First-principles data

Task: estimate the DFT (r2SCAN) result for K2C2 (I41/acd).
Answer: atomic volume 26.3 Å3/atom
When it is measured, the volume is 26.00 Å³/atom (diffraction).